Calculated properties

Q: What does r²SCAN with HSE06 band edges give for a substitutional fluorine impurity at the oxygen site in hexagonal Ga(IO3)3 (gallium(III) iodate) (P63) (site 6c at 0.05 0.22 0.89)?
A: The zero-phonon line for hole capture in charge state -1 is 2.54 eV, the d_FC (hole capture, initial charge state -1) is 0.83 eV, the ⟨ħω⟩ (h⁺ capture, initial q = -1) is 57 meV, the classical barrier for nonradiative hole capture in charge state -1 is 0.89 eV, the photoluminescence peak energy for radiative recombination of a valence-band hole with the defect in charge state -1 is 1.71 eV and the full width at half maximum of the emission band at room temperature for hole capture at charge -1 is 0.57 eV.

Q: What does r²SCAN on a learned potential's paths give for Mo(i) migration in cubic Mo (molybdenum) (Im-3m) (path: the easiest)?
A: The activation energy for migration is 0.13 eV.

Task: estimate the DFT-r2SCAN result for the (1 0 1) tetragonal Fe2MnAl surface (I4mm) (terminated by a half-occupied layer of Fe over Al).
Answer: work function Φ 3.96 eV

Task: estimate the r²SCAN with HSE06 band edges result for C on As's site in wurtzite AlAs (P63mc) (in the growth that favours it most).
Answer: formation energy E_f of the defect with charge 0 for a Fermi level at the top of the valence band 2.00 eV and formation energy E_f of the defect with charge -1 for a Fermi level at the top of the valence band 2.10 eV

Q: What does DFT-r2SCAN give for a statistically disordered mixed crystal of Mg0.875Cu0.125O (Fm-3m)?
A: The atomic volume is 9.3 Å³/atom.

Q: What does r²SCAN with HSE06 band edges give for Cl on S's site in IrSiS (P21/c) (remark: further charges may be stable)?
A: The (+1/0) donor level above the valence band is 1.78 eV and the donor ionization energy (+1/0) is 0.04 eV.

Q: What does DFT-r2SCAN give for the (1 1 0) tetragonal Nb3B2 surface (P4/mbm) (terminated by a half-occupied layer of Nb over Nb)?
A: The azimuthally averaged tensile surface stress is 3.0 N/m.

Task: estimate the r²SCAN+U result for the (1 0 0) orthorhombic BaCoF5 surface (P212121) (terminated by F over F (out of CoF), Ba, Co (out of CoF) and F, from the bulk band edges).
Answer: electron affinity (EA) 5.56 eV

Q: What does DFT-HSE06 give for the (0 1 0) triclinic Bi3O5 surface (P-1) (terminated by Bi over Bi, O and 2 O, from the bulk band edges)?
A: The electron affinity (EA) is 2.61 eV.

Task: estimate the DFT-r2SCAN result for a neutral calcium vacancy defect in orthorhombic Ca3Pt2Ga2 (Pbcm) (site 8e at 0.36 0.61 0.6, Ca-rich).
Answer: ΔE_f without atomic relaxation 2.71 eV and change in total magnetization 0.0 Bohr magnetons

Q: What does r²SCAN with HSE06 band edges give for a substitutional erbium impurity at the cadmium site in orthorhombic CdBeSe2 (Pna21) (remark: further charges may be stable)?
A: The unpaired electron count excluding 4f shells at charge +1 is 0.00 and the unpaired electron count excluding 4f shells at charge 0 is 1.

Task: estimate the DFT-r2SCAN result for the (1 0 0) double perovskite barium indium niobate surface (terminated by O over 2 Ba, from the bulk band edges).
Answer: E_vac − E_VBM 4.21 eV

Q: What does DFT-HSE06 give for a (1 1 0)-oriented surface of orthorhombic K2CuF4 (potassium tetrafluorocuprate(II)) (Cmce) (terminated by F over KF, from the bulk band edges)?
A: The E_vac − E_VBM is 7.19 eV.

Task: estimate the r²SCAN with HSE06 band edges result for Mg vacancy in ilmenite-type MgGeO3 (R-3) (remark: further charges may be stable).
Answer: no. of unpaired electrons for defect charge +2 0.00, no. of unpaired electrons for defect charge -1 1 and no. of unpaired electrons for defect charge -2 0.00

Task: estimate the DFT-HSE06 result for antisite gallium on the magnesium sublattice in orthorhombic Mg2GaSbN4 (Pmn21).
Answer: (+1/0) donor level above the valence band 2.61 eV and donor ionization energy (+1/0) 0.03 eV

Q: What does DFT-r2SCAN give for the (31-42) high-temperature Ba3Y(BO3)3 surface (terminated by Ba (out of Ba3B3O4) over O, a half-occupied layer of O, a half-occupied layer of O, Ba2B3O4 (out of Ba3B3O4) and O, from the bulk band edges)?
A: The electron affinity (EA) is -0.46 eV.

Task: estimate the r²SCAN with HSE06 band edges result for a silicon vacancy defect in tetragonal NaLi3SiO4 (I41/a) (remark: further charges may be stable).
Answer: (+3/+2) triple donor level above the valence band 0.02 eV, (+3/+2) triple donor level below the conduction band 6.45 eV, (+2/+1) double donor level above the valence band 1.42 eV, (+2/+1) double donor level below the conduction band 5.06 eV, (+1/0) donor level above the valence band 1.93 eV and donor ionization energy (+1/0) 4.54 eV

Task: estimate the DFT-HSE06 result for a gallium vacancy defect in monoclinic BaGa2As2 (P21/c) (site 4e at 0.44 0.01 0.76).
Answer: (-1/-3) transition level above the valence band 1.10 eV and (-1/-3) transition level below the conduction band 0.63 eV

Q: What does r²SCAN+rVV10 give for Sr2NiGa (R3m)?
A: The energy cost of exfoliation per unit area (ΔE_exf) is 43.4 meV Å⁻², the exfoliation energy is 167 meV per atom, the monolayer DOS at E_F is 0.90 per eV per atom, the Φ_monolayer is 2.84 eV and the single-layer total magnetization is 0.39 μB per formula unit.

Task: estimate the r²SCAN+rVV10 result for rock-salt lead monotelluride.
Answer: atomic volume 34.2 Å³/atom
Measurements on it find a volume of 33.61 Å³/atom (298 K, diffraction).

Q: What does DFT-r2SCAN give for the (0 0 1) monoclinic CsSi(P2O7)F surface (P21) (terminated by O over Cs, from the bulk band edges)?
A: The electron affinity (EA) is 0.48 eV.

Q: What does r²SCAN+rVV10 give for a neutral arsenic vacancy defect in chalcopyrite cadmium germanium diarsenide (I-42d) (As-rich)?
A: The ΔE_f without atomic relaxation is 2.53 eV.

Task: estimate the DFT-HSE06 result for a zirconium–oxygen divacancy in monoclinic ordered Hf0.5Zr0.5O2 (Pc) (an ordered alloy) (remark: v_O–v_Zr(-6) may not be converged).
Answer: (-4/-6) transition level above the valence band 5.52 eV and (-4/-6) transition level below the conduction band 0.06 eV

Task: estimate the DD-RSH-CAM result for a substitutional sodium impurity at the strontium site in β-strontium imide.
Answer: (+1/-1) transition level above the valence band 1.08 eV and (+1/-1) transition level below the conduction band 3.03 eV